## RuW7 (Im-3m, No. 229)
CHGNet 0.3.0 (machine-learned potential) results
volume: 16.0 Å³/atom

## 4H-gallium monoselenide, (0001) biaxial strain, ε = +3%
MACE-MPA-0+D3(BJ) (machine-learned potential) results
volume: 25.8 Å³/atom
observed: unstrained GaSe (P63mc): volume = 24.41 Å³/atom (diffraction)

## Al3NP2 (P3m1)
DFT (PBEsol) results
volume: 16.8 Å³/atom

## CsCl-type CoFe
DFT (PBE) results
volume: 11.6 Å³/atom
observed: volume = 11.66 Å³/atom (diffraction)

## Ni5Sc (P6/mmm, No. 191), (10-10) biaxial strain, ε = +2.4%
DFT (PBE) results
volume: 13.3 Å³/atom
observed: unstrained Ni5Sc (P6/mmm): volume = 12.34 Å³/atom (diffraction)

## rutile iron difluoride (P42/mnm, No. 136), (001) biaxial strain, ε = +2%
MACE-MPA-0 (machine-learned potential) results
volume: 13.2 Å³/atom
observed: unstrained FeF2 (P42/mnm): volume = 12.16 Å³/atom (diffraction)

## Co2NiRu (Cmmm, No. 65)
DFT (PBE) results
volume: 11.8 Å³/atom

## GaSn3 (Fm-3m), at 3 GPa
DFT (PBE) results
volume: 24.7 Å³/atom

## tantalum(IV) carbide (P3m1, No. 156)
DFT (PBEsol) results
volume: 13.8 Å³/atom
observed: TaC (Fm-3m): volume = 11.04 Å³/atom (diffraction)

## BiAs (R3m)
PET-MAD-S 1.6 (machine-learned potential) results
remark: doubtful: it relaxed to a cell whose proportions differ from the given one's by over 8%
volume: 29.1 Å³/atom

## Na2OSe (P-6m2, No. 187), 5 GPa
PET-MAD-S 1.6 (machine-learned potential) results
volume: 16.5 Å³/atom

## LaSc (P4/mmm, No. 123), (001) biaxial strain, ε = +2%
r2SCAN meta-GGA results
remark: doubtful: it relaxed to a cell whose proportions differ from the given one's by over 8%
volume: 31.2 Å³/atom